First-principles data

Crystal	Space group	System	Theory	Remark	Result	measured
TaWSe2Te2	P3m1	-	optB88-vdW	-	electronic density of states near the Fermi level (within about 0.2 eV) 0.515 states/eV per atom	-
Sr2MoO4	I4/mmm	in the Sr2MnO4 lattice	DFT (r2SCAN)	-	electronic density of states near the Fermi level (within about 0.4 eV) 0.277 states/eV per atom	-
CdMg3Te4	Cm	-	PBE+D3(BJ)	-	directional harmonic mean hole mass ⟨1/mh*⟩⁻¹ 0.346 m0	-
Cu5S3Se2	R3m	-	DFT (PBE)	-	V/N 18.9 Å^3/atom	-
tetragonal HfO2	-	20 GPa	DFT (PBEsol)	without LO-TO splitting	highest-frequency Γ mode without LO–TO splitting 740 1/cm	HfO2 (P21/c) at ambient pressure: highest zone-centre phonon = 773 cm⁻¹ (Raman scattering)
KNaVF6	F-43m	-1% biaxial strain in the (001) plane	MACE-MPA-0 (machine-learned potential)	-	total energy per atom referenced to zero strain 0.651 meV/atom; average of the two in-plane principal stresses (tension taken as positive) -0.635 GPa	-
FePdB2	Pmc2_1	-	DFT (LDA)	doubtful	electronic density of states near the Fermi level (within about 0.2 eV) 0.309 states/eV per atom	-
GdPtHgAg	F-43m	-	DFT (PBE)	-	electronic density of states near the Fermi level (within about 0.2 eV) 0.578 states/eV per atom; mean carrier speed at the Fermi energy 6.144 10⁵ m/s; near-EF spin polarization -0.37 %; largest local spin magnetic moment μ_spin 6.797 μB	-
GeHfO4	F-43m	-	DFT (PBE)	-	me* 0.77 m0	-
Cd4S2SeTe	P3m1	P3m1 ordered phase, 30% dissimilar pairs	DFT (PBEsol)	-	V/N 27.6 Å^3/atom	-
Pb4SeSTe2	P2/m	-	DFT (PBE)	-	V/N 32.2 Å^3/atom	-
In2GaP3	Imm2	-	GW (G₀W₀@PBEsol)	-	computed electronic band gap 1.68 eV	-
WMo3S6Te2	Imm2	-3% biaxial strain in the (010) plane	r2SCAN+D3(BJ)	-	total energy per atom referenced to zero strain 29.84 meV/atom; average of the two in-plane principal stresses (tension taken as positive) -8.199 GPa	-
Sb3B5N8	P3m1	-	r2SCAN+D3(BJ)	-	density 4.711 g/cm3; mean nearest-neighbour distance 1.773 Å; a-axis length 2.744 Å; unit-cell edge length c 28.72 Å; avg. 1NN shell distance (Sb site) 2.142 Å	-
Ti2Co12P7	P-6	-	DFT (PBE)	-	largest local spin magnetic moment μ_spin 0.790 μB	-
La4Mn3FeSi4	Pmm2	+3% biaxial strain in the (001) plane, other dimensions held	WC	doubtful	electronic density of states near the Fermi level (within about 0.4 eV) 0.935 states/eV per atom; near-EF spin polarization -36.99 %; largest local spin magnetic moment μ_spin 1.938 μB	-
Pt2S2SeTe	Cm	-	DFT (PBE)	doubtful: it includes the strain energy of another functional's geometry	ΔHf -0.27 eV atom⁻¹	-
ScZn2SbO6	Fm-3m	-	DFT (PBEsol)	-	V/N 12.2 Å^3/atom	-
AgZnH3	Pm-3m	-	DFT (PBE)	-	V/N 9.8 Å^3/atom	-
Rb4PtPdC4	P-3m1	biaxial ε∥ = -1.5%, (0001) plane	PET-MAD-S 1.6 (machine-learned potential)	-	softest optical mode frequency at q = 0 (negative if unstable) 42.56 1/cm	-
B1 AlN	-	-	HSE03	-	computed electronic band gap 5.65 eV	AlN (hexagonal): band gap = 6.2 eV (300 K, direct)
ilmenite NaSbO3	R-3	ε_biax = +2.4% in the (0001) plane, all other strains zero	HSE06@PBE	-	computed direct gap Eg,dir 3.993 eV	unstrained NaSbO3 (ilmenite, R-3): band gap = 3.6 eV
Al4AsP3	P-43m	-	GFN1-xTB (tight binding)	-	V/N 21.4 Å^3/atom	-
CoNi2Si6	Immm	at 5 GPa	DFT (PBEsol)	-	electronic density of states near the Fermi level (within about 0.2 eV) 0.132 states/eV per atom	-